Benchmark for SrCuSF (P4/nmm)

Volume
- experiment: 16.94 Å³/atom (diffraction)
- calculated, HSEsol: 16.34 Å³/atom
- calculated, LDA: 15.58 Å³/atom
- calculated, vdW-DF3-opt2: 16.56 Å³/atom
- calculated, r2SCAN: 16.77 Å³/atom
- calculated, PBEsol: 16.24 Å³/atom
- calculated, r2SCAN+rVV10: 16.5 Å³/atom
- calculated, PBEsol+D3(BJ): 15.74 Å³/atom
- calculated, MS-B86bl: 17.26 Å³/atom
- calculated, BLYP+D3(BJ): 16.78 Å³/atom
- calculated, AM05: 16.57 Å³/atom
- calculated, HSE06: 17.01 Å³/atom
- calculated, SevenNet-0 (machine-learned potential): 17.14 Å³/atom
- calculated, PET-MAD-S 1.6+D3(BJ) (machine-learned potential): 16.47 Å³/atom
- calculated, optB88-vdW: 16.96 Å³/atom

Lattice constant a
- experiment: 3.957 Å (diffraction)
- experiment: 3.956 Å (diffraction)
- calculated, PBEsol: 3.904 Å
- calculated, HSE06: 3.959 Å
- calculated, r2SCAN: 3.935 Å

Band gap
- experiment: 3.1 eV
- calculated, WC: 1.36 eV
- calculated, M08-SO: 5.36 eV
- calculated, BLYP+D3(BJ): 1.92 eV
- calculated, PBEsol: 1.62 eV
- calculated, OFR2: 1.81 eV
- calculated, MS2: 1.92 eV
- calculated, PBE0: 3.61 eV
- calculated, AM05: 1.82 eV
- calculated, LDA: 1.54 eV
- calculated, TPSS: 1.57 eV
- calculated, DD-RSH-CAM: 3.96 eV
- calculated, GW (G0W0@r2SCAN): 2.77 eV
- calculated, r2SCAN: 2.04 eV
- calculated, evGW@r2SCAN: 3.29 eV